{"compound": "CsNa2Y2(BO3)(PO4)2", "space_group": "Cmcm", "method": "HSE06", "theoretical min. direct gap [eV]": 6.76, "theoretical band gap with SOC [eV]": 6.75}
{"compound": "Ruddlesden-Popper Ni2K3F7", "method": "HSE06", "theoretical min. direct gap [eV]": 6.32}
{"compound": "Sr3Na6P4S16", "space_group": "R3m, #160", "method": "HSE06", "theoretical min. direct gap [eV]": 3.47, "theoretical band gap with SOC [eV]": 3.47}
{"compound": "potassium mercury cobalt chloride (KHgCoCl5)", "space_group": "C2/c, #15", "method": "HSE06", "theoretical min. direct gap [eV]": 3.38, "theoretical band gap with SOC [eV]": 3.13}
{"compound": "gallium chromium iridium oxide (GaCrIrO6)", "space_group": "P4_2nm, #102", "method": "HSE06", "theoretical min. direct gap [eV]": 0.90}
{"compound": "EuCaH2Cl2", "space_group": "P4mm, #99", "method": "HSE06", "theoretical min. direct gap [eV]": 2.60}
{"compound": "lanthanum chromium oxide (La2CrO5)", "space_group": "Pnma, #62", "method": "HSE06", "theoretical min. direct gap [eV]": 3.26}
{"compound": "EuNa4Ge2Te6", "space_group": "C2, #5", "method": "r2SCAN+rVV10", "theoretical min. direct gap [eV]": 0.25, "theoretical band gap with SOC [eV]": 0.08}
{"compound": "CsRbCuF6", "space_group": "C2", "method": "HSE06", "theoretical min. direct gap [eV]": 2.02}
{"compound": "sodium manganese chloride (NaMnCl4)", "space_group": "C2/c, #15", "method": "r2SCAN+U+rVV10", "theoretical min. direct gap [eV]": 1.53}
{"compound": "SnF3", "space_group": "Fm-3m", "method": "GW (G0W0@r2SCAN)", "theoretical min. direct gap [eV]": 6.54, "quasiparticle weight at the valence band maximum": 0.80, "quasiparticle weight at the conduction band minimum": 0.84, "theoretical band gap with SOC [eV]": 5.95, "theoretical minimum vertical band gap in the presence of SOC [eV]": 6.52}
{"compound": "C16H18ClN3O2", "space_group": "P-1, #2", "method": "r2SCAN+rVV10", "theoretical min. direct gap [eV]": 2.28}
{"compound": "ordered W0.25Mo0.75Se0.5S1.5", "space_group": "P3m1, #156", "method": "r2SCAN+rVV10", "theoretical min. direct gap [eV]": 0.98, "theoretical band gap with SOC [eV]": 0.80}
{"compound": "yttrium bismuth vanadium oxide (YBiV2O8)", "space_group": "I-4m2, #119", "experiment": "Bi0.5Y0.5VO4 (alloy, I41/amd): band gap = 2.7 eV (diffuse reflectance onset)", "method": "GW (G0W0@r2SCAN)", "theoretical min. direct gap [eV]": 4.92, "quasiparticle weight at the valence band maximum": 0.76, "quasiparticle weight at the conduction band minimum": 0.74, "theoretical band gap with SOC [eV]": 4.49, "theoretical minimum vertical band gap in the presence of SOC [eV]": 4.64}
{"compound": "HgRhS2O8", "space_group": "P-1, #2", "method": "HSE06", "theoretical min. direct gap [eV]": 1.61, "theoretical band gap with SOC [eV]": 1.49}
{"compound": "C16H16ClNO3", "space_group": "P21", "method": "HSE06", "theoretical min. direct gap [eV]": 3.36, "theoretical band gap with SOC [eV]": 3.35}
{"compound": "ordered Mg0.75Cd0.25Br2", "space_group": "R-3m, #166", "method": "r2SCAN+rVV10", "theoretical min. direct gap [eV]": 3.84}
{"compound": "lithium beryllium chloride (Li2BeCl4)", "space_group": "Pnma, #62", "method": "HSE06", "theoretical min. direct gap [eV]": 7.82, "theoretical band gap with SOC [eV]": 7.81}
{"compound": "sodium dysprosium hafnium sulfide (Na3Dy3HfS8)", "space_group": "R-3m, #166", "method": "HSE06", "remark": "4f levels left out", "theoretical min. direct gap [eV]": 2.85, "theoretical band gap with SOC [eV]": 2.78, "theoretical minimum vertical band gap in the presence of SOC [eV]": 2.78}
{"compound": "KCuS2O8", "space_group": "P-1, #2", "method": "HSE06", "theoretical min. direct gap [eV]": 2.15, "theoretical band gap with SOC [eV]": 2.12}
{"compound": "ordered Ba0.5Ca0.5CuAs", "space_group": "P-3m1, #164", "method": "HSE06", "theoretical min. direct gap [eV]": 0.76, "theoretical band gap with SOC [eV]": 0.06, "theoretical minimum vertical band gap in the presence of SOC [eV]": 0.70}
{"compound": "ordered MnI0.5Br0.5Cl", "space_group": "R3m, #160", "method": "HSE06", "theoretical min. direct gap [eV]": 3.49, "theoretical band gap with SOC [eV]": 2.63}
{"compound": "lithium cerium plutonium fluoride (Li2CePuF8)", "space_group": "I-4, #82", "method": "r2SCAN+U", "theoretical min. direct gap [eV]": 1.71, "theoretical band gap with SOC [eV]": 1.76}
{"compound": "EuSnBr4", "space_group": "R-3m", "method": "HSE06", "theoretical min. direct gap [eV]": 1.69}